Computed values

| compound | symmetry | system | functional | result | experimental value |
|---|---|---|---|---|---|
| (100) SrSeO3 surface | No. 62 | O-terminated, with Se beneath | r²SCAN | outward relaxation of surface O atoms relative to the slab center -0.19 Å | - |
| Ag2MgGeS4 | Pmn21 | - | r²SCAN | dNN(Ge–S) 2.22 Å; dNN(Mg–S) 2.43 Å; dNN(Ag–S) 2.52 Å | - |
| BaHf(PO4)2 | C2/m | (11-2) surface, ending in O over O, O and PO | r²SCAN | outward relaxation of surface O atoms relative to the slab center -0.21 Å | - |
| AgVP2Se6 | No. 1 | - | r²SCAN+rVV10 | formation energy per atom -0.4 eV per atom | - |
| (10-10) Y5Si3C surface | No. 193 | Si-terminated, with Y beneath | r²SCAN | direction-averaged surface stress (tensile positive) 0.3 N/m | - |
| InWO4 (indium tungsten oxide) | No. 65 | (111)-oriented surface, O-terminated, with O and InW beneath | r²SCAN+U | atom-projected moment m of the W atoms closest to the surface 0.35 μ_B | - |
| BaS (barium sulfide) | No. 221 | (110)-oriented surface, BaS-terminated, with BaS beneath, from the bulk band edges | HSE | E_vac − E_VBM 4.5 eV | BaS (cubic, Fm-3m): ionisation energy = 4.9 eV (298 K, photoelectric threshold) |
| CuScS2 (copper scandium sulfide) | No. 156 | - | r²SCAN | theoretical energy band gap 1.1 eV | band gap = 1.8 eV (optical absorption) |